Simulation summary

According to GGA-PBE, a (11-20) slab of HfWN<sub>2</sub> in #187 (film 5.5 angstroms in thickness) has a work function of 3.3 eV.

At the MACE-MPA-0 (machine-learned potential) level, MgZnBiSbN<sub>4</sub> in #119 shows a formation energy of 0.3 eV per atom.

At the r2SCAN meta-GGA level, a (100) slab of ε-Ag<sub>3</sub>Sn in #59 (film 9.6 angstroms in thickness) shows a density of states within about 0.2 eV of the Fermi level of 0.264 states/eV per atom.

According to SevenNet-0 (machine-learned potential), In at the Sn position in dibarium stannate in #55 (1 out of 4) has a substitution energy of 1.2 eV.

According to PBE+D3(BJ), a sheet of Sb2SeTe2 in R-3m (3 layers) (remark: doubtful) has an ionization potential of 4.5 eV.

At the MS2 level, a neutral Sn vacancy (next to 3 S and 3 Se) in Sn3SSeTe in P3m1 (24-atom cell, from the pure elements) (remark: doubtful: it includes the strain energy of another functional's geometry) shows a formation energy of 0.6 eV.

According to HSE06@PBE, a two-dimensional structure of orthorhombic tin(II) selenide in #62 (number of layers: 3) has an ionization potential of 4.6 eV. Measurements on SnSe (orthorhombic (GeS-type, Pnma)) find an ionisation energy of 4.92 eV ((100) face, XPS secondary cut-off).

At the GGA-PBEsol level, VAu<sub>4</sub> in #87 shows a net magnetic moment of 0.4 μB per atom. In the lab, it shows a saturation moment per atom of 0.2013 μB (pulsed-field magnetization).

According to GGA-PBE, 4H-elemental silver in #194 has a density of states within about 0.2 eV of the Fermi level of 0.278 states/eV per atom and a mean Fermi velocity of 13.64 10⁵ m/s.

According to GGA-PBE, wurtzite copper(I) hydride (remark: doubtful: it includes the strain energy of another functional's geometry) has a formation energy of 0.1 eV per atom. In the lab, it shows a formation enthalpy of 21 kJ/mol, or 0.109 eV/atom (298 K, polymeric solid).

At the GGA-PBE level, a (001)-oriented slab of Ta<sub>2</sub>NbGe<sub>6</sub> (~14 Å slab cut parallel to {0001} of the hexagonal parent structure, with W occupying the outermost Ta sites) shows a mean distance to the nearest neighbour of 2.600 Å, a height between the outermost atoms of 11.75 Å and a distance from a replaced site to the nearest atom of the rest of the film of 2.499 Å.

At the SevenNet-l3i5 (machine-learned potential) level, YSc<sub>4</sub>Al<sub>2</sub>InN<sub>8</sub> in #6 shows a shear modulus (Hill average) of 80.29 GPa, a Young's modulus (Hill average) of 204.8 GPa, a highest zone-centre vibration of the computed cell of 656.3 cm⁻¹ and an energy of mixing from YSc4In3N8 and YSc4Al3N8 in the Pm structure of 4.327 meV/atom.

According to GGA-PBE, a (001) slab of B20 manganese silicide (film 6.8 angstroms in thickness) has a density of states within about 0.2 eV of the Fermi level of 0.596 states/eV per atom, a spin polarisation near the Fermi level of -34.75 % and a largest spin moment on one atom of 2.797 μB.

According to vdW-DF2, a neutral Ti-on-Ge antisite in TiNiGe in Pnma (24-atom cell, from the pure elements) (remark: doubtful: it includes the strain energy of another functional's geometry) has a formation energy of 2.2 eV.

According to r2SCAN meta-GGA, NiCu<sub>2</sub> in #225 (remark: doubtful: it includes the strain energy of another functional's geometry) has a formation energy of 0.5 eV per atom.

According to PET-OMat-S (machine-learned potential), Sc<sub>4</sub>FeCo<sub>3</sub>Rh<sub>4</sub> in #10 has a transverse speed of sound in a polycrystal of 2.668 km/s and an elastic Debye temperature of 358.9 K.

At the GGA-PBE level, NbMo in #65 shows a volume of 17 Å³ per atom.

According to HSEsol, a (110) slab of zinc blende SiGe (H-capped slab of thickness 7.9 Å) has a computed band gap of 1.8 eV. Experimentally, Si0.5Ge0.5 (alloy, amorphous) has an optical gap of 1.43 eV (film, hydrogenated a-Si,Ge:H, about 50 at.% Ge, magnetron sputtered, Tauc plot).

At the GGA-PBEsol level, a (11-20)-oriented slab of CoPdNi (ca. 8 Å thick, outermost palladium exchanged for platinum) shows a computed band gap of 0.0 eV.

According to GGA-PBEsol, a two-dimensional structure of arsenic(III) selenide in #166 (number of layers: 3) has an electron affinity of 4.8 eV.

At the DFT-LDA level, Ti substituting for Si in Ba3SiO5 in I4/mcm (1 in 4) shows a computed widest gap near the Fermi level of 2.963 eV and a computed gap between filled and empty levels of 2.963 eV.

According to GGA-PBE, a (101) film of MnFe (about 8 Å thick ({111} on the underlying cubic axes), with Pt for the outermost Mn) (remark: doubtful: the cells may be in different spin or electronic states, so their differences needn't come from the stated change) has a density of states within about 0.2 eV of the Fermi level of 1.116 states/eV per atom.

According to GGA-PBEsol, a (100) slab of CrCoCu in #44 (film 6.2 angstroms in thickness) (remark: doubtful) has a mean distance to the nearest neighbour of 2.312 Å, a distance between the film's outermost nuclei of 5.124 Å and a shortest distance between two atoms of 2.226 Å.

At the GGA-PBEsol level, KYSO in #10 shows a mean electronic relative permittivity of 4.343 and a long-wavelength refractive index (mean over directions) of 2.084.